First-principles data

We ran r²SCAN+rVV10 on monoclinic ordered Ba0.5Sr0.5Ge2P2 (P2/m, No. 10) and found that its cell length a is 6.746 angstrom, its b lattice parameter is 3.904 angstrom, its cell parameter along the c axis is 8.858 angstrom, its calculated density is 4.704 g/cm3, its mean distance to the closest neighbouring atom is 2.629 angstrom and its conventional unit-cell parameter β is 104.6 °.

We ran r²SCAN+D3(BJ) on As2SSe2 (C2/m) and found that its cell length a is 6.429 angstrom, its b lattice parameter is 3.708 angstrom, its cell parameter along the c axis is 9.489 angstrom, its calculated density is 5.122 g/cm3, its mean distance to the closest neighbouring atom is 2.615 angstrom and its mean As–neighbor distance (6 nearest neighbors) is 2.646 angstrom.

When zinc-blende CdS (F-43m, No. 216) is calculated with r²SCAN, the cell length a is 5.878 angstrom, the calculated density is 4.726 g/cm3, the mean distance to the closest neighbouring atom is 2.545 angstrom and the mean Cd–neighbor distance (4 nearest neighbors) is 2.545 angstrom. Experiment gives CdS (F-43m) a = 5.832 Å (cubic, 300 K) and a density of 4.82 g/cm³ (cubic).

We ran PBEsol on A15 Zr3Au and found that its cell length a is 5.447 angstrom, its calculated density is 9.669 g/cm3 and its mean distance to the closest neighbouring atom is 2.804 angstrom. Measurements on Zr3Au (Pm-3n) find a = 5.486 Å (diffraction).

We ran r²SCAN on rhombohedral MgCdZnS3 (magnesium cadmium zinc sulfide) (R3m, No. 160) and found that its cell length a is 3.984 angstrom, its cell parameter along the c axis is 29.46 angstrom, its calculated density is 3.668 g/cm3 and its mean distance to the closest neighbouring atom is 2.410 angstrom.

When tetragonal InPS4 (I-4, No. 82) (uniaxial [001] strain of +1.5%) is calculated with r²SCAN, the cell length a is 5.701 angstrom, the cell parameter along the c axis is 9.182 angstrom, the calculated density is 3.050 g/cm3, the mean distance to the closest neighbouring atom is 2.120 angstrom, the d_min(In–first shell) is 2.499 angstrom and the longest In bond length in the first coordination shell is 2.499 angstrom. When unstrained InPS4 (I-4) is measured, a = 5.623, c = 9.058 Å (diffraction). When unstrained InPS4 (tetragonal, I-4) is measured, the density is 3.16 g/cm³.

We ran HSE06 on tetragonal Ga2GeS (I-42d, No. 122) (4 GPa) and found that its cell length a is 5.499 angstrom, its cell parameter along the c axis is 11.16 angstrom, its calculated density is 4.803 g/cm3, its mean distance to the closest neighbouring atom is 2.388 angstrom and its avg. NN distance at the S site (4 neighbors) is 2.404 angstrom.

When rhombohedral ScAgSeTe (R-3m, No. 166) is calculated with r²SCAN, the cell length a is 4.432 angstrom, the cell parameter along the c axis is 35.05 angstrom, the calculated density is 6.003 g/cm3, the mean distance to the closest neighbouring atom is 2.763 angstrom, the d_min(Se–first shell) is 2.676 angstrom and the longest Se bond length in the first coordination shell is 2.840 angstrom.

When tetragonal intermetallic Pt4Au (I4/m, No. 87) is calculated with r²SCAN, the cell length a is 6.349 angstrom, the cell parameter along the c axis is 3.896 angstrom, the calculated density is 20.66 g/cm3, the mean distance to the closest neighbouring atom is 2.783 angstrom and the mean Au–neighbor distance (12 nearest neighbors) is 2.816 angstrom.

We ran HSE06 on rhombohedral Pb2CdSnSe4 (lead cadmium tin selenide) (R3m, No. 160) (uniaxial [0001] strain of -1.6%) and found that its cell length a is 4.281 angstrom, its cell parameter along the c axis is 40.88 angstrom, its calculated density is 7.381 g/cm3, its mean distance to the closest neighbouring atom is 2.975 angstrom, its d_min(Sn–first shell) is 3.001 angstrom and its longest Sn bond length in the first coordination shell is 3.002 angstrom.

We ran PBEsol on Mn5Si (Cmmm) (at 2 GPa) and found that its cell length a is 3.865 angstrom, its b lattice parameter is 8.432 angstrom, its cell parameter along the c axis is 3.869 angstrom, its calculated density is 7.974 g/cm3, its mean distance to the closest neighbouring atom is 2.383 angstrom and its d_min(Mn–first shell) is 2.375 angstrom.

When monoclinic SrO2 (strontium oxide) (C2/c, No. 15) is calculated with r²SCAN, the cell length a is 7.241 angstrom, the b lattice parameter is 3.810 angstrom, the cell parameter along the c axis is 7.446 angstrom, the calculated density is 4.418 g/cm3, the mean distance to the closest neighbouring atom is 1.844 angstrom and the conventional unit-cell parameter β is 118.9 °. Experiment gives SrO2 (I4/mmm) a density of 4.78 g/cm³.

When cubic LiF (lithium fluoride) (Fm-3m, No. 225) is calculated with PBEsol, the cell length a is 4.003 angstrom, the calculated density is 2.686 g/cm3, the mean distance to the closest neighbouring atom is 2.001 angstrom, the d_min(Li–first shell) is 2.001 angstrom and the longest Li bond length in the first coordination shell is 2.001 angstrom. Measurements on it find a = 4.02 Å (sodium chloride structure, 298 K) and a density of 2.64 g/cm³ (cubic, 298 K).

When monoclinic OsRuFe2P8 (osmium ruthenium iron phosphide) (C2/m, No. 12) is calculated with HSE06, the cell length a is 9.979 angstrom, the b lattice parameter is 5.606 angstrom, the cell parameter along the c axis is 7.606 angstrom, the calculated density is 6.706 g/cm3, the mean distance to the closest neighbouring atom is 2.249 angstrom and the conventional unit-cell parameter β is 130.8 °.

When tetragonal PbMg4SeTe4 (I4/mmm, No. 139) (6 GPa) is calculated with r²SCAN, the cell length a is 4.112 angstrom, the cell parameter along the c axis is 28.98 angstrom, the calculated density is 6.057 g/cm3, the mean distance to the closest neighbouring atom is 2.832 angstrom, the d_min(Pb–first shell) is 2.908 angstrom and the longest Pb bond length in the first coordination shell is 3.046 angstrom.

When orthorhombic WAlO4 (tungsten aluminum oxide) (Cmmm, No. 65) is calculated with r²SCAN, the cell length a is 6.333 angstrom, the b lattice parameter is 6.635 angstrom, the cell parameter along the c axis is 2.827 angstrom, the calculated density is 7.682 g/cm3, the mean distance to the closest neighbouring atom is 1.896 angstrom and the d_min(Al–first shell) is 1.894 angstrom. In experiments on WAlO4 (C2/m), the density is 7.69 g/cm³ (single crystal).